With PBEsol, we obtain for Fe4SnGe7 [Amm2] (+2% biaxial strain in the (100) plane) a net magnetic moment of 0.41 μB/atom. With PBE, we obtain for V9FeC6 [I4/m] a net magnetic moment of 0.08 μB/atom. With r2SCAN, we obtain for Mn2Ir4HgGe [R-3m] (-3% biaxial strain in the (0001) plane) a net magnetic moment of 1.04 μB/atom. Calculations on TmCo3Ag2 [P6/mmm] with PBEsol yield a net magnetic moment of 0.72 μB/atom. With rev-vdW-DF2, we obtain for MoVS4 [P-6m2] (+2% uniaxial strain along [1-100]) a net magnetic moment of 0.12 μB/atom. With PBE, we obtain for CrMnB8 [C2/m] (+2.4% uniaxial strain along [100]) a net magnetic moment of 0.06 μB/atom. Calculations on ZnCrMnO4 [C2/c] with r2SCAN yield a net magnetic moment of 0.00 μB/atom. Calculations on Ba2MnFeF8 [P21/m] with r2SCAN yield a net magnetic moment of 0.08 μB/atom. Calculations on Cr4Sn2CN [P-3m1] with PBEsol yield a net magnetic moment of 0.41 μB/atom. With LDA, we obtain for PtCo11 [Pmm2] (at 10 GPa) a net magnetic moment of 1.41 μB/atom. With r2SCAN, we obtain for NaMn2O3 [R-3m] a net magnetic moment of 1.30 μB/atom. With r2SCAN, we obtain for Ca3InCoO6 [R-3c] a net magnetic moment of 0.00 μB/atom. With HSE06, we obtain for BaMnAsCl [Cm] (+2.4% biaxial strain in the (001) plane) a net magnetic moment of 0.00 μB/atom. Calculations on CaMn3Te4 [P-3m1] with PBE (remark: not the ground state) yield a net magnetic moment of 1.62 μB/atom. With PBE+U, we obtain for Rb2GdAgI6 [Fm-3m] a net magnetic moment of 0.70 μB/atom. Calculations on a freestanding sheet of Ni2AsI with PBEsol yield a net magnetic moment of 0.29 μB/atom. With rev-vdW-DF2, we obtain for FeZnTe2 [P-4m2] (+3.6% biaxial strain in the (001) plane) a net magnetic moment of 0.00 μB/atom. Calculations on nickel antimonate (NiSb2O6) [P-31m] (on the lattice of NiAs2O6) with HSE03 yield a net magnetic moment of 0.22 μB/atom. Calculations on L12 MnNi3 [Pm-3m] (-1.5% biaxial strain in the (001) plane) with LDA yield a net magnetic moment of 1.21 μB/atom. Experimentally, unstrained MnNi3 (Pm-3m) has a saturation moment per atom of 1.015 μB (ordered, annealed 3 weeks at 470 C, extrapolated to infinite field and 0 K, specific magnetization). With PBE, we obtain for Re4Se3Te5 [P3m1] a net magnetic moment of 0.22 μB/atom. With PBE, we obtain for iron palladium (FePd) [R-3m] (-2% biaxial strain in the (0001) plane) a net magnetic moment of 1.57 μB/atom. Experimentally, unstrained FePd (alloy, Fm-3m) has a saturation moment per atom of 1.685 μB (magnetic induction). Calculations on TlLiTi4O8 [F-43m] with r2SCAN yield a net magnetic moment of 0.13 μB/atom. Calculations on Fe3Co4Ni2Si3 [P-3m1] (+2% biaxial strain in the (0001) plane) with r2SCAN+rVV10 yield a net magnetic moment of 1.32 μB/atom. With r2SCAN, we obtain for B2 CoFe a net magnetic moment of 2.38 μB/atom. Measurements on it find a saturation moment per atom of 2.42 μB (ordered alloy). With optB88-vdW, we obtain for Fe2Pt3 [R-3m] a net magnetic moment of 1.16 μB/atom. Calculations on alpha-HFeO2 with r2SCAN+rVV10 yield a net magnetic moment of 0.00 μB/atom. With r2SCAN, we obtain for PbMnSiO4 [Pnma] a net magnetic moment of 0.00 μB/atom. Calculations on FeNi [P4/mmm] (on the lattice of FePt) with LDA yield a net magnetic moment of 1.75 μB/atom. As measured, unstrained Fe0.5Ni0.5 (alloy, Fm-3m) has a saturation moment per atom of 1.69 μB (experimental value quoted from Swartzendruber et al.). With r2SCAN, we obtain for RuMnO4 [C2/m] a net magnetic moment of 0.50 μB/atom. Calculations on MgFe2O4 [I41/amd] (+2.4% biaxial strain in the (100) plane) with PBEsol yield a net magnetic moment of 0.01 μB/atom. In the lab, unstrained MgFe2O4 (alloy, Fd-3m) shows a saturation moment per atom of 0.1765 μB (91% dense, 10 K, M-H loops to 90 kOe). With PBE, we obtain for EuGa4 [I4/mmm] (+4.5% biaxial strain in the (001) plane, other dimensions held) a net magnetic moment of 1.38 μB/atom. When unstrained EuGa4 (BaAl4-type tetragonal, I4/mmm) is measured, the saturation moment per atom is 1.4 μB (single crystal, in a saturating field, 2 K, isothermal magnetisation). With PBE, we obtain for WCrO6 [P4/mmm] a net magnetic moment of 0.02 μB/atom.